DFT results

We ran evGW0@PBEsol on RbLiCuAs (P21/m) (+3% biaxial strain in the (001) plane) and found that its calculated energy gap is 1.00 eV.
We ran DFT-HSE06 on Mn2Al2Si (P-3m1) and found that its calculated energy gap is 0.00 eV.
When Pt2Cu2Al (R-3m) is calculated with r2SCAN+rVV10, the calculated energy gap is 0.00 eV.
We ran DFT-PBEsol on TiPt9Cu2 (I4/mmm) (I4/mmm order with 67% unlike pairs) and found that its calculated energy gap is 0.00 eV.
We ran PBE0-1/3 on CdHg3MgTe5 (R3m) (at 1.5 GPa) and found that its calculated energy gap is 1.70 eV.
When NiAlAsSe (R3m) is calculated with HISS, the calculated energy gap is 0.00 eV.
When InGa3Al2N6 (C222) (-2% biaxial strain in the (001) plane) is calculated with DFT-PBEsol, the calculated energy gap is 1.80 eV.
We ran DFT (LDA) on SrPbMgH6 (P3m1) and found that its calculated energy gap is 0.88 eV.
When BeAs2 (C2/c) is calculated with DFT-HSE06, the calculated energy gap is 1.06 eV.
We ran DFT-HSE06 on Zn7HgSe7Te (P3m1) and found that its calculated energy gap is 1.11 eV.
We ran DD-r2SCANH on diarsenic trisulfide (P21/m) and found that its calculated energy gap is 1.12 eV. In the lab, As2S3 (monoclinic alpha (orpiment), P21/c) shows a band gap of 2.7 eV (optical absorption).
We ran DFT-HSE06 on Al3Sc2In2N7 (I4/mmm) and found that its calculated energy gap is 1.70 eV.